crystal, symmetry, functional, volume [Å^3/atom], expt.
MgTcB4, #47, r²SCAN, 9, -
KCaLu(CN2)F4, #62, r²SCAN, 17, -
KCu2VSe4, #40, r²SCAN, 25, "volume = 24.37 Å³/atom (293 K, diffraction)"
Nb2O5, P2/m, r²SCAN, 12, Nb2O5 (C2/c): volume = 11.91 Å³/atom (diffraction)
NaAgPb2Cl6, #146, r2SCAN+rVV10, 28, -
BaPtCl6, R-3, r²SCAN, 28, -
Th2IrReI2, #160, r²SCAN, 33, -
CaPb2Bi2Sb2, #166, r²SCAN, 35, -
CH2N2, #4, r²SCAN, 9, -
K2Na3LiSb2, #160, r²SCAN, 27, -
LiAl(CN2)2, #10, r2SCAN+rVV10, 10, -
Rb2SnAs2, Ibam, GGA-PBE, 38, volume = 36.15 Å³/atom (diffraction)